YIr (Pm3̄m), in the unit cell of LuIr by rVV10 → C44 69.25 GPa
chalcopyrite AgAlSe₂ by PET-OMAD-S (machine-learned potential) → C44 13.26 GPa, ν_VRH 0.392, polycrystalline longitudinal sound velocity 3.922 km s⁻¹, S-wave velocity of the polycrystalline material 1.656 km s⁻¹, θ_D from elastic constants 193.1 K
Li₂TaSbO₆ (P4/m) by SevenNet-l3i5 (machine-learned potential) → C44 69.62 GPa
NiCu₃As₂ (P4̄m2) by MACE-MPA-0 (machine-learned potential) → C44 8.23 GPa
NaHgP (P6₃mc) by r2SCAN+D3(BJ) → C44 5.08 GPa, ν_VRH 0.310
TiCoAl (P3m1) by GGA-PBE → C44 34.95 GPa
ordered Sn₀.₇₅Si₀.₂₅ (P4̄m2) by GGA-PBEsol → C44 33.07 GPa, ν_VRH 0.272, Vickers hardness H_V from an empirical formula 4.053 GPa, polycrystalline longitudinal sound velocity 4.060 km s⁻¹, S-wave velocity of the polycrystalline material 2.273 km s⁻¹, θ_D from elastic constants 240.6 K
In₄GaAl₂As₇ (R3m) by MACE-MPA-0 (machine-learned potential) → C44 20.26 GPa
In₂TeP (R3̄m) by SevenNet-0 (machine-learned potential) → C44 23.96 GPa, ν_VRH 0.287, polycrystalline longitudinal sound velocity 3.499 km s⁻¹, S-wave velocity of the polycrystalline material 1.914 km s⁻¹, θ_D from elastic constants 214.5 K
MnSnS3 (R3) by MACE-MPA-0 (machine-learned potential) → C44 14.64 GPa, ν_VRH 0.297, polycrystalline longitudinal sound velocity 4.294 km s⁻¹, S-wave velocity of the polycrystalline material 2.307 km s⁻¹, θ_D from elastic constants 273.8 K
rocksalt NaBr (Fm3̄m) by GGA-PBEsol → C44 9.34 GPa, ν_VRH 0.263, polycrystalline longitudinal sound velocity 3.400 km s⁻¹, S-wave velocity of the polycrystalline material 1.928 km s⁻¹, θ_D from elastic constants 215.3 K [experiment: C44 = 9.7 GPa (rock-salt, single crystal, 293 K), Poisson's ratio = 0.26, longitudinal speed of sound = 3.33 km/s (rock salt, 300 K, Hill average of single-crystal elastic constants, ultrasonic pulse), transverse speed of sound = 1.885 km/s (298 K), Debye temperature = 224 K (calorimetric, from low-temperature T^3 dependence)]
δ-TiN by GGA-PBE → C44 163.4 GPa, ν_VRH 0.227, polycrystalline longitudinal sound velocity 9.946 km s⁻¹, S-wave velocity of the polycrystalline material 5.913 km s⁻¹, θ_D from elastic constants 916.9 K [experiment: C44 = 163 GPa (cubic), Poisson's ratio = 0.222 (ceramic, hot isostatically pressed at 180 MPa, about 99.3% dense, vibrating discs), longitudinal speed of sound = 9.4 km/s (Brillouin scattering), transverse speed of sound = 5.72 km/s (Brillouin scattering), Debye temperature = 636 K (B1, calorimetric, computed per mole of metal atoms only, low-temperature specific heat)]